crystal, space group, theory, VRH Poisson's ratio, polycrystalline longitudinal elastic wave velocity v_l [km s⁻¹], S-wave velocity of the polycrystalline material [km s⁻¹], Θ_D (elastic) [K], experiment
cubic BaZrO₃, "Pm3̄m, cubic", PBE, 0.243, 6.704, 3.906, 521.6, "Poisson's ratio = 0.237 (polycrystal, 96% dense, 298 K), Debye temperature = 544 K (from elastic constants, ultrasonic pulse echo)"